According to DFT-LDA, ordered Sn₀.₅Si₀.₅O₂ [C2, No. 5] (ε = +1.6% along [010], all other strain components zero) (remark: doubtful) has a hole conductivity effective mass (directional harmonic mean) of 4.767 m_0.

According to GFN1-xTB (tight binding), Ru [Fm-3m] has a G_H of 149.5 GPa, a polycrystalline Young's modulus (Hill) of 363.4 GPa, an elastic stiffness c11 of 343.6 GPa, an elastic stiffness c12 of 147.4 GPa, an elastic stiffness c44 of 198.2 GPa and a Hill-averaged Poisson ratio of 0.215. In experiments on Ru (P63/mmc), the shear modulus is 172 GPa and the Young's modulus is 414 GPa (annealed). In experiments on Ru (hcp, P63/mmc), the Poisson's ratio is 0.25 (298 K, annealed).

According to MACE-MPA-0 (machine-learned potential), BaZrSi₂ [Amm2, No. 38] has an average volume per atom of 26.2 Å3/atom.

According to SevenNet-l3i5 (machine-learned potential), LiBaAs [P-6m2] (+1.2% biaxial strain in the (0001) plane) (remark: without LO-TO splitting) has an ω_max(Γ) of 300 cm⁻¹.

According to PET-OMat-S (machine-learned potential), CrTiNbN3 [P-3m1] (P-3m1 order with 0% unlike pairs) has an average volume per atom of 9.8 Å3/atom.

According to optB88-vdW, YSc₂In₂N₅ [Imm2, No. 44] ((001)-plane biaxial strain: -1%) has a theoretical lowest direct bandgap of 0.932 eV.

According to DFT (PBEsol), ordered AlP₀.₈As₀.₂ [Imm2, No. 44] (-1% strain applied along the [100] axis) (remark: without LO-TO splitting) has an ω_max(Γ) of 445 cm⁻¹.

According to DFT (PBEsol), ScTaO₄ (scandium tantalate) [C2/c, No. 15] has an average volume per atom of 10.9 Å3/atom.

According to HSEsol, SnGeS2 [Pmn21] has a theoretical energy gap of 1.22 eV.

According to DFT (PBEsol), a sheet of Hf₂ZrSe₆ (in-plane strain: +3%, biaxial) has a mean nearest-neighbour distance of 2.679 Å, a distance between the outermost atomic planes of 3.045 Å, a minimum first-shell distance around Se of 2.676 Å and a distance from selenium to the furthest atom in its first coordination sphere of 2.700 Å.

At the HSE06@PBE level, hexagonal lanthanum chloride (+3.6% biaxial (0001) strain at constant perpendicular cell length) shows a theoretical energy gap of 6.22 eV. Measurements on unstrained LaCl3 (P63/m) find a band gap of 7.0 eV.

According to HSE06@PBE, a sheet of As₂Se₃ (arsenic triselenide) (uniaxially strained by +1.6% along a shortest lattice vector, transverse dimensions unchanged) has a theoretical energy gap of 2.26 eV.

At the DFT (PBEsol) level, FeCo2Pt [P2/m] shows a unit cell dimension a of 4.413 Å, a lattice constant b of 2.611 Å, a c of 4.448 Å, a mass density of 12.64 g/cc, a mean nearest-neighbour distance of 2.564 Å and a lattice angle β of the conventional cell of 109.1 deg.

According to PBE+D3(BJ), PbSnO3 [Cmcm] (on the lattice of PbGeO3) has a theoretical lowest direct bandgap of 2.656 eV. Experimentally, unstrained PbSnO3 (Fd-3m) has a band gap of 2.8 eV (powder, UV-vis diffuse reflectance).

At the B3LYP level, Sn3Si5 [P-43m] (+2.4% uniaxial strain along [111]) shows a theoretical lowest direct bandgap of 1.641 eV.

According to DFT (PBE), ordered Ga₀.₇₅Al₀.₂₅Sb₀.₅As₀.₅ [Cm, No. 8] has a bulk modulus of 51 GPa.